Calculated properties

DFT (r2SCAN) gives cubic boron phosphide (remark: without LO-TO splitting) a highest Γ-point phonon frequency of 819 cm-1. Experiment gives BP (F-43m) a highest zone-centre phonon of 794 cm⁻¹ (zinc blende, 300 K, Raman scattering). r2SCAN+D4 gives tetragonal bismuth oxide bromide (remark: without LO-TO splitting) a highest Γ-point phonon frequency of 474 cm-1. r2SCANh gives corundum-type Mg₄Ta₂O₉ (remark: without LO-TO splitting) a highest Γ-point phonon frequency of 831 cm-1. When Mg4Ta2O9 (P-3c1) is measured, the highest zone-centre phonon is 823 cm⁻¹ (powder, 84 K, Raman scattering). vdW-DF-cx predicts that double perovskite cesium sodium iron chloride (remark: without LO-TO splitting) has a highest Γ-point phonon frequency of 284 cm-1. Experimentally, it has a highest zone-centre phonon of 299.7 cm⁻¹ (single crystal, 110 K, polarised Raman scattering). PET-OMat, harmonic, on a structure that the potential relaxed and DFT didn't gives rock-salt calcium selenide (space group Fm3̄m, cubic) (remark: without LO-TO splitting) a highest Γ-point phonon frequency of 169 cm-1. As measured, it has a highest zone-centre phonon of 168 cm⁻¹ (single crystal, infrared reflection). r2SCAN-L gives 2H-tungsten diselenide (space group P6₃/mmc, hexagonal) (remark: without LO-TO splitting) a highest Γ-point phonon frequency of 300 cm-1. Experimentally, it has a highest zone-centre phonon of 310 cm⁻¹ (resonant Raman scattering). PET-OMat, harmonic, on a structure that the potential relaxed and DFT didn't predicts that magnesium ferrite (space group Imma, orthorhombic) (remark: without LO-TO splitting) has a highest Γ-point phonon frequency of 681 cm-1. BEEF-vdW predicts that geikielite (magnesium titanate) (space group R3̄, rhombohedral) (remark: without LO-TO splitting) has a highest Γ-point phonon frequency of 689 cm-1. Experiment gives it a highest zone-centre phonon of 714 cm⁻¹ (powder, 293 K, Raman spectroscopy).